First-principles data

HSE06 run on TaCuGa2 (space group P4/mmm) finished: calculated Eg = 0.00 eV
GW (G0W0@r2SCAN) run on Mg2OS (space group Cm) finished: calculated Eg = 4.30 eV
MACE-MPA-0 (machine-learned potential) run on NiNbSi (space group P-62m) finished: lowest Γ-point phonon frequency excluding acoustic modes (imaginary reported as negative) = 117.5 cm-1
SevenNet-l3i5 (machine-learned potential) run on Ni2Ge (space group P63/mmc) finished: atomic volume = 11.8 Å³ per atom
r2SCAN run on Pd4Si (space group Cmmm) finished: atomic volume = 15.2 Å³ per atom
LDA run on Co2LaMgP2 (space group P-3m1) finished: formation energy from the elements = -0.89 eV atom⁻¹
PBEsol0 run on Zn4MgSSe4 (space group R3m) finished: calculated Eg = 3.18 eV
r2SCAN+SOC run on Ti2CuSbP2 (space group Pmm2) finished: atomic volume = 16.1 Å³ per atom
PBEsol run on B2PSb (space group R3m), +3% (0001) biaxial strain finished: lowest Γ-point phonon frequency excluding acoustic modes (imaginary reported as negative) = 145.7 cm-1, mean phonon thermal conductivity κph at a temperature of 300 K = 102.4 W/m·K, lattice thermal conductivity κ⊥ (normal to c) at 300 K = 102.1 W/m·K, c-axis κ_lat at 300 K = 103.0 W/m·K, isotopically pure lattice thermal conductivity κ_pure at 300 K, averaged over x, y and z = 113.6 W/m·K
optB88-vdW run on N (space group C222_1) finished: atomic volume = 19.4 Å³ per atom
GFN1-xTB (tight binding) run on InGa3Al2P6 (space group Pmm2) (remark: without LO-TO splitting) finished: highest-frequency Γ mode without LO–TO splitting = 400 cm-1
r2SCAN run on IrVSb (space group F-43m), under 2.5 GPa pressure finished: lowest Γ-point phonon frequency excluding acoustic modes (imaginary reported as negative) = 198.4 cm-1
LDA run on Sn3NbS8 (space group P-3m1), under 0.5 GPa pressure finished: lowest Γ-point phonon frequency excluding acoustic modes (imaginary reported as negative) = -47.60 cm-1
SCAN+rVV10 run on SnGe5P6 (space group Cm) finished: electronic density of states near the Fermi level (within about 0.4 eV) = 0.056 states/eV per atom
r2SCAN+rVV10 run on NiAl (space group R-3m) finished: atomic volume = 12.1 Å³ per atom [experiment: NiAl (Pm-3m): volume = 11.96 Å³/atom (diffraction)]
WC run on BiTa2K3O9 (space group P-3m1) finished: calculated lowest direct bandgap = 1.923 eV
PET-OMat-S (machine-learned potential) run on AuPdTi4 (space group Cmmm) (remark: without LO-TO splitting) finished: highest-frequency Γ mode without LO–TO splitting = 304 cm-1
PBEsol run on AlGaBN3 (space group Imm2) (remark: without LO-TO splitting) finished: highest-frequency Γ mode without LO–TO splitting = 955 cm-1
HSE06 run on PdMoZrHf (space group P4mm) finished: electronic density of states near the Fermi level (within about 0.2 eV) = 0.530 states/eV per atom, mean Fermi velocity ⟨vF⟩ = 4.733 10⁵ m/s
PBEsol run on Al3P2As (space group Pmn2_1) (remark: doubtful) finished: electron effective mass m* = 0.32 mₑ
SevenNet-l3i5+D3(BJ) (machine-learned potential) run on HgAgPSe4 (space group Pc) finished: formation energy from the elements = -0.12 eV atom⁻¹
PET-OMat-S (machine-learned potential) run on In4GaAs3N2 (space group Imm2) finished: G_VRH = 31.95 GPa, Young's modulus (Voigt–Reuss–Hill average) = 83.09 GPa, ω_max(Γ) of the simulation cell = 532.7 cm-1, mixing energy relative to GaIn4N5 and GaIn4As5 in the Imm2 structure = 105.4 meV per atom, Poisson's ratio (Hill) = 0.300, hardness (Vickers, empirical estimate) = 4.824 GPa
r2SCAN run on AgPdLu2 (space group P4/mmm) finished: atomic volume = 21.0 Å³ per atom
r2SCAN run on ZnCu2SiSSe3 (space group Cm), -0.8% (001) biaxial strain (remark: without LO-TO splitting) finished: highest-frequency Γ mode without LO–TO splitting = 459 cm-1
r2SCAN run on RuTe2 (space group Pa-3), under 1 GPa pressure finished: Poisson's ratio (Hill) = 0.219, polycrystalline P-wave velocity = 5.200 km/s, vt (polycrystal) = 3.121 km/s, θD^el = 366.4 K
PET-OMAD-S (machine-learned potential) run on cubic BaF2 (space group Fm-3m), -1% (001) biaxial strain finished: mean phonon thermal conductivity κph at a temperature of 300 K = 6.221 W/m·K, lattice thermal conductivity κ⊥ (normal to c) at 300 K = 6.230 W/m·K, c-axis κ_lat at 300 K = 6.204 W/m·K, isotopically pure lattice thermal conductivity κ_pure at 300 K, averaged over x, y and z = 6.236 W/m·K [experiment: unstrained BaF2 (Fm-3m): thermal conductivity = 0.109 W/(cm K) (single crystal, 305 K), thermal conductivity = 12 W/(m K); unstrained BaF2 (cubic, Fm-3m): thermal conductivity = 11.7 W/(m K) (286 K)]
rVV10 run on ScGeSe3 (space group Cmc21), +1% biaxial strain in the (010) plane (remark: without LO-TO splitting) finished: highest-frequency Γ mode without LO–TO splitting = 253 cm-1
LDA run on TiGa4O8 (space group C2/m) (remark: doubtful: it includes the strain energy of another functional's geometry) finished: formation energy from the elements = -2.41 eV atom⁻¹
HSE06 run on Zn3HgPb2Te6 (space group P3m1) finished: calculated Eg = 0.88 eV
PBEsol run on Cu4RhTi (space group F-43m) finished: electronic density of states near the Fermi level (within about 0.2 eV) = 0.740 states/eV per atom, G_VRH = 71.47 GPa, Young's modulus (Voigt–Reuss–Hill average) = 190.4 GPa, C11 = 302.5 GPa, C12 = 132.9 GPa, C44 = 63.75 GPa
PET-OMAD-S (machine-learned potential) run on Ru2ZrHfP2 (space group P-4m2) finished: formation energy from the elements = -0.64 eV atom⁻¹
GFN1-xTB (tight binding) run on WZrMo2S8 (space group P-6m2) (remark: doubtful: it relaxed to a cell whose proportions differ from the given one's by over 8%) finished: lowest Γ-point phonon frequency excluding acoustic modes (imaginary reported as negative) = 15.47 cm-1